crystal	symmetry	system	method	volume [Å³/atom]	experimental value
ScCuO₂	C2/m	-	r2SCAN meta-GGA	13	ScCuO2 (P63/mmc): volume 12.78 Å³/atom (11 K, diffraction)
Fr₅CuO₂Te	P4/mmm	ε_biax = -3% in the (110) plane	HISS	38	-
Ti₆CN₅	P-3m1	-	mBEEF	10	-
Au₆Pd	P4/mmm	-	r2SCAN meta-GGA	18	-
Mg5SeTe4	I-4m2	-2% biaxial strain in the (001) plane	DFT (PBEsol)	31	-
V₂RhC	R3m	-	r2SCAN meta-GGA	11	-
Mn₂GaSi	P4/mmm	-	PET-OMat-S (machine-learned potential)	13	-
LiGaSSe	R3m	-	r²SCAN+D3(BJ)	19	-